Calculated properties

compound  symmetry  system  functional  remark  result  experiment
fluorite PaO₂(110)  -  film thickness 9.5 Å  hybrid DFT (HSE06)  -  D(E) averaged from about 0.2 eV below to about 0.2 eV above EF 0.419 states/eV per atom  -
triclinic Pb₇Bi₄Se₁₃  P1̄  neutral Cu interstitial defect, 48-atom supercell, elemental reference states  DFT (r2SCAN)  -  formation energy 1.11 eV  -
trigonal Ru₂Co₄Cu  P3m1  Ru-site Ag (site 2 of 4), 8.33% Ag-doped  DFT (r2SCAN)  -  D(E) averaged from about 0.4 eV below to about 0.4 eV above EF 0.860 states/eV per atom; spin polarization P close to the Fermi level -33.82 %; M_tot per cell 41.48 Bohr magnetons; maximum local spin moment 1.938 Bohr magnetons  -
Ti3PtSe6  R-3  -  r2SCAN+SOC  doubtful: the average over energy may be far from the value at the Fermi level itself, and can even change the other way  D(E) averaged from about 0.4 eV below to about 0.4 eV above EF 0.514 states/eV per atom  -
orthorhombic Sr₄SiGeO₈  Cmmm  -  DFT (PBEsol)  -  E_mix (ref. Sr₂SiO₄ and Sr₂GeO₄, both I4/mmm) -1.092 meV per atom  -
LuSBr  Pmmn  I substituting for S, 1 in 8  r2SCAN+D3(BJ)  -  lattice constant a 3.922 Å; unit-cell edge length b 5.383 Å; unit cell dimension c 7.945 Å; average distance from the dopant site to its 4 nearest neighbors 3.024 Å; volume change per atom 0.963 %  -
monoclinic Hf₄CN₃  C2/m  neutral Hf vacancy (site 4 of 4), periodic cell with 48 atoms  WC  -  D(E) averaged from about 0.4 eV below to about 0.4 eV above EF 0.232 states/eV per atom  -
tetragonal In₃BiTe₄  I4/mmm  neutral Bi on the In site (site 2 of 2), periodic cell with 32 atoms  DFT (LDA)  -  D(E) averaged from about 0.4 eV below to about 0.4 eV above EF 0.466 states/eV per atom  -
orthorhombic MgHgSe₂(100)  Pna2₁  film thickness 14.8 Å  DFT (PBEsol)  -  valence band maximum below the vacuum level 5.80 eV  -
cubic RbKMnF₆  F4̄3m  -  DFT (r2SCAN)  -  average volume per atom 15.9 Å3/atom  -
rhombohedral TlCu₂InCl₆  R3̄  In-site Cd, 1/4 substitution  DFT (PBEsol)  -  M_tot per cell 1 Bohr magnetons; maximum local spin moment 0.104 Bohr magnetons  -
kesterite Cu2ZnGeS4  I-4  -  GW (G0W0@r2SCAN)  -  calculated largest energy gap near the Fermi level 1.365 eV; calculated gap between the highest occupied and lowest unoccupied levels 1.365 eV  band gap = 2.25 eV (single crystal, spectroscopic ellipsometry at room temperature)
In2PSb  I-42d  -  hybrid DFT (HSE06)  -  E_f -0.25 eV per atom  -
Ba5Sr4  I4/mmm  neutral Sr interstitial, 27-atom cell  HISS  -  D(E) averaged from about 0.4 eV below to about 0.4 eV above EF 1.212 states/eV per atom  -
TaMoNiAl  F-43m  (110) surface, 10.8 Å film  vdW-DF3-opt2  doubtful: it includes the strain energy of another functional's geometry  surface energy γ 2.36 J/m2  -
tetragonal Np₂Ni₂In  P4/mbm  -  DFT (PBEsol)  not the ground state  calculated band-gap energy 0.00 eV  -
trigonal Pt₅NiAl₉  P3m1  neutral Ni on the Al site (site 3 of 9), 45-atom supercell, elemental reference states  DFT (PBEsol)  -  formation energy 1.85 eV  -
monoclinic PdPt₁₁Te₆  Cm  pair in the middle configuration  hybrid DFT (HSE06)  doubtful: it includes the strain energy of another functional's geometry  pair interaction energy (negative = attractive) 0.261 eV  -
jimboite (Mn₃B₂O₆)  -  O-site N (site 2 of 2), 1/24 substitution  r2SCAN+rVV10  not the ground state; doubtful: it includes the strain energy of another functional's geometry  energy of substitution 3.40 eV  -
tetragonal SrLaNiO₄  I4mm  -  hybrid DFT (HSE06)  -  net magnetization 0.14 μB/atom  -
hexagonal Co₃Ni₃Cu(0001)  P6₃/m  film thickness 10.0 Å  r2SCAN+rVV10  doubtful: it includes the strain energy of another functional's geometry  surface energy γ 2.45 J/m2  -
NbWS3Te  Pm  neutral S vacancy (site 2 of 3), 36-atom cell  r2SCAN+SOC  -  D(E) averaged from about 0.4 eV below to about 0.4 eV above EF 0.381 states/eV per atom  -
tetragonal BaAl₂Sn₂(100)  I4/mmm  film thickness 7.0 Å  TASK  doubtful  D(E) averaged from about 0.2 eV below to about 0.2 eV above EF 0.405 states/eV per atom  -
monoclinic CaZrGe₂O₇  C2  -  rigid-ion Morse (force field)  -  average volume per atom 13.7 Å3/atom  -
monoclinic Sr₂ZrTiO₆  C2/m  neutral Ti on the Sr site, 30-atom supercell, elemental reference states  DFT (r2SCAN)  -  formation energy 3.51 eV  -
YPd4P2  P42/mnm  neutral Y interstitial, 28-atom cell  DFT (r2SCAN)  -  D(E) averaged from about 0.4 eV below to about 0.4 eV above EF 0.393 states/eV per atom  -
LuHCl  -  H-site O in a sheet, 1/8 substitution  DFT (PBEsol)  doubtful: the moment doesn't fit the electron count, so bands are partly filled on this k-mesh  calculated largest energy gap near the Fermi level 2.510 eV; calculated gap between the highest occupied and lowest unoccupied levels 0.000 eV  -
tetragonal PtPd₂Al  I4/mcm  Pt-site Ga, 1/8 substitution  r2SCAN+rVV10  -  D(E) averaged from about 0.4 eV below to about 0.4 eV above EF 0.438 states/eV per atom  -
Mg2Sn3GeO6  Cm  -  DFT (r2SCAN)  -  average distance from Sn to its 4 nearest neighbors 2.187 Å; average distance from Ge to its 4 nearest neighbors 2.054 Å  -
rhombohedral Sc₂Zr₃Zn₂  R3m  Zn-site Au (next to 4 Sc, 3 Zn and 4 Zr), 1/8 substitution  BEEF-vdW  doubtful: it includes the strain energy of another functional's geometry  energy of substitution -0.59 eV  -
hexagonal Hf₆AlAs₂(101̄0)  P6̄2m  film thickness 12.5 Å  DFT (PBEsol)  -  D(E) averaged from about 0.2 eV below to about 0.2 eV above EF 0.897 states/eV per atom  -
Y3Au2Zn  P4/mmm  (110) surface, 5.0 Å film  r2SCAN+SOC  -  D(E) averaged from about 0.2 eV below to about 0.2 eV above EF 0.949 states/eV per atom  -